First-principles data

## Cu10Al10Te3S17 in Pm
SCAN results
volume per atom: 19 Å3/atom

## rhombohedral lanthanum gallate in R-3c
HSE06 hybrid DFT results
theoretical E_g^dir: 5.63 eV
density: 7.26 g/cm3
observed: LaGaO3 (Pnma): band gap 4.4 eV; LaGaO3 (perovskite, Pnma): density 7.208 g/cm³ (from unit-cell volume)

## Sc2Ti6WN9 in P1, (011) surface
r2SCAN meta-GGA results
surface energy γ: 1.4 J/m²

## LiCu2BeAlTe4 in Pnma
r2SCAN meta-GGA results
K_0: 46 GPa

## scandium tellurate in P321
r2SCAN+rVV10 results
G-modulus: 73 GPa
E-modulus: 191 GPa

## LiLa2CuO2Se2 in P-4m2
r2SCAN meta-GGA results
magnetic moment per atom: 0.0 Bohr magnetons per atom

## MgHfN2 in R-3m
DFT (PBEsol) results
K_0: 193 GPa

## V2Re in P42/mnm
r2SCAN meta-GGA results
formation energy per atom: -0.2 eV/atom

## Rb2GdScO4 in P2/m
HSE06 hybrid DFT results
theoretical E_g^dir: 4.71 eV
theoretical E_g (with SOC): 4.63 eV
density: 5.60 g/cm3
decomposition energy ΔE_d (compound minus competing phases): 40 meV/atom

## KMnW2O8 in P-1
r2SCAN meta-GGA results
K_0: 80 GPa

## Hf8In4N5 in P-3m1
r2SCAN meta-GGA results
K_0: 159 GPa

## Ba2Nb5O9 in P4/mmm
r2SCAN meta-GGA results
magnetic moment per atom: 0.0 Bohr magnetons per atom

## Na3BiO4 in P2/c
QSGW results
theoretical VBM–CBM gap: 4.6 eV
observed: band gap 2.61 eV (monoclinic, powder)

## Ti5Si3B in P63/mcm
r2SCAN meta-GGA results
theoretical VBM–CBM gap: 0.0 eV

## RhPt5 in P-3m1
r2SCAN meta-GGA results
formation energy per atom: 0.0 eV/atom

## Rb3Li3Zn3TeS5 in Imm2
DD-r2SCANH with spin-orbit coupling results
theoretical VBM–CBM gap: 3.1 eV

## AgCu2SbTe4 in I-42m
r2SCAN+rVV10 results
K_0: 53 GPa

## KY2CuS4 in Cmcm
r2SCAN meta-GGA results
formation energy per atom: -1.9 eV/atom

## Zr5TlB8Bi in P3m1
r2SCAN+rVV10 results
formation energy per atom: -0.9 eV/atom

## calcium thiosilicate in P21/m
r2SCAN meta-GGA results
density: 2.52 g/cm3
decomposition energy ΔE_d (compound minus competing phases): 49 meV/atom
energy of cohesion: 4.67 eV/atom

## CaY2Sb2Te in I4/mmm
r2SCAN+rVV10 results
magnetic moment per atom: 0.0 Bohr magnetons per atom

## K15Sc7Ir8O30 in C2/m
HSE06 hybrid DFT results
theoretical VBM–CBM gap: 3.5 eV

## sodium ferrate in Cmcm, (110) surface
r2SCAN+U+rVV10 results
surface energy γ: 0.5 J/m²

## CsRb(SH)(SeH) in P21
r2SCAN+rVV10 results
formation energy per atom: -0.9 eV/atom

## Cs2Ca2BiSb in P21/m
r2SCAN+rVV10 results
formation energy per atom: -0.9 eV/atom

## LaReO4(CO3) in P21/c
HSE06 hybrid DFT results
theoretical VBM–CBM gap: 5.3 eV

## chalcopyrite BeGeP2, interstitial H atom
r2SCAN meta-GGA results
binding energy of a single interstitial H atom: -1.69 eV
effective volume of one added hydrogen atom: 3.6 Å³
net spin moment change of the simulation cell after inserting one hydrogen atom: 0.00 μ_B

## Ag22Cu8TiTa8MoTe36Se4 in P-4, neutral missing Cu atom, Cu-rich
r2SCAN+rVV10 results
ΔE_f: 0.9 eV

## CrVO5 in P21/m
r2SCAN+U+rVV10 results
largest atomic magnetic moment: 0.78 μ_B
saturation magnetic polarisation J_s: 0.00 T
energy of the lowest non-ferromagnetic order relative to the ferromagnetic state: -37 meV per magnetic atom

## Bi4GeTe4 in P-3m1, (10-12) surface
r2SCAN+D4 results
surface energy γ: 0.4 J/m²

## Hf3Ti5Al in P-62c
r2SCAN meta-GGA results
magnetic moment per atom: 0.2 Bohr magnetons per atom

## HfVGe in I4/mmm
r2SCAN meta-GGA results
volume per atom: 17 Å3/atom